Crystal & Symmetry & System & observed & Theory & Result \\
\hline
KRhTe$_2$ & R$\bar{3}$m & - & - & r2SCAN meta-GGA & magnetization M 0.00 Bohr magnetons per atom \\
Cs2NaBF6 & Fm-3m & - & - & r2SCAN meta-GGA & calculated bandgap 7.05 eV \\
Co$_4$F$_{15}$ & P2/m & - & - & r2SCAN+U & theoretical density 2.77 g/cc; decomposition energy (negative if stable) 54 meV atom⁻¹ \\
Li$_3$CuO$_2$ & Cmme & - & - & r2SCANh & mean atomic volume 9.0 A^3/atom \\
V$_2$FeC$_2$ & Cmcm & - & - & r2SCAN meta-GGA & magnetization M 0.39 Bohr magnetons per atom \\
RbAu$_3$Se$_2$ & P$\bar{3}$m1 & - & - & DFT (PBE) & magnetization M 0.00 Bohr magnetons per atom \\
PbICl & Pnma & - & - & rev-vdW-DF2 & E$_{form}$ -0.99 eV atom⁻¹ \\
NaIO3 & Pnma & species: O2 & - & r2SCAN meta-GGA & energy cost of O$_2$ loss 1.21 eV per molecule; relative mass loss Δm/m$_0$ for the first O$_2$ release step 24.3 % \\
CsGdSiO$_4$ & I$\bar{4}$ & - & - & r2SCAN meta-GGA & mean atomic volume 22.5 A^3/atom \\
NiNb$_2$O$_6$ & P4$_2$/mnm & - & - & r2SCAN+U & theoretical density 5.55 g/cc \\
K$_2$HgTe$_2$ & Ibam & - & - & HSE06 hybrid DFT & calculated bandgap 1.82 eV \\
Bi$_2$CoFeO$_6$ & Pmc2$_1$ & pH: 7 & - & a Pourbaix diagram (r2SCAN+U, with tabulated energies of ions and oxides) & aqueous decomposition free energy ΔG$_{pbx}$ at 1.23 V and pH 7 0.03 eV atom⁻¹; fraction of non-O, non-H atoms dissolved or released as gas at pH 7 and 1.23 V 0.0 %; volume of oxygen-bearing solid decomposition products relative to the original volume at 1.23 V and pH 7 1.1 \\
27R-SiC & - & - & SiC (cubic, beta, F-43m): formation enthalpy = -65.3 kJ/mol (298.15 K) & DFT (PBE) & E$_{form}$ -0.20 eV atom⁻¹ \\
Na2CaCu3O6 & C2/m & - & - & r2SCAN meta-GGA & largest atomic magnetic moment 0.27 Bohr magnetons; magnetisation μ$_{0M}$ 0.08 T; magnitude of the spin polarization at the Fermi level 100 %; min(E$_{non}$-FM) − E$_{FM}$ 6 meV per magnetic atom \\
CoI2 & I-42d & - & CoI2 (P-3m1): cohesive energy = 2.52 eV per atom (heats of formation); CoI2 (α, P-3m1): density = 5.68 g/cm³ & r2SCAN+rVV10 & theoretical density 4.94 g/cc; cohesion energy 2.89 eV atom⁻¹ \\
LiCuVO$_4$ & Imma & - & - & r2SCAN meta-GGA & E$_{form}$ -2.03 eV atom⁻¹ \\
MgMnIrSn & F$\bar{4}$3m & - & - & r2SCAN meta-GGA & magnetization M 1.00 Bohr magnetons per atom \\
CaZnGe & P6$_3$/mmc & - & - & DFT (PBE) & mean atomic volume 22.1 A^3/atom \\
Ti$_2$FeCu$_2$ & I4/mmm & - & - & DFT (PBEsol) & theoretical density 7.25 g/cc; electronic DOS g(E$_F$) 0.71 per eV per atom \\
La$_4$Mn$_3$O$_{12}$ & I4/m & - & - & DFT (PBE) & theoretical density 6.57 g/cc; decomposition energy (negative if stable) 68 meV atom⁻¹; cohesion energy 6.07 eV atom⁻¹ \\
RbBr$_2$F & P4/mmm & - & - & r2SCAN+rVV10 & E$_{form}$ -1.48 eV atom⁻¹ \\
HgBr & I4/mmm & - & - & HSE06 hybrid DFT & calculated bandgap 2.73 eV \\
TlTaSe$_3$ & P6$_3$mc & - & - & DFT (PBE) & electronic DOS at the Fermi energy normalised by its emptier-side mean 0.31; emptier-side mean DOS ⟨N(E)⟩ 0.49 per eV per atom \\
Sr$_2$FeWO$_6$ & P2$_1$/c & - & - & r2SCAN+U & theoretical density 6.69 g/cc \\